rocksalt TlCl (Fm-3m), -1% (110) biaxial strain by GAM => average volume per atom 36 Å³/atom [experimental value: unstrained TlCl (Pm-3m): volume = 29.68 Å³/atom (diffraction)]
W2MoSe3STe2 (P1), P1 site ordering, fraction of unlike pairs = 46% by optB86b-vdW (remark: doubtful: it includes the strain energy of another functional's geometry) => energy relative to the Cm ordering with 42% unlike pairs 4.683 meV/atom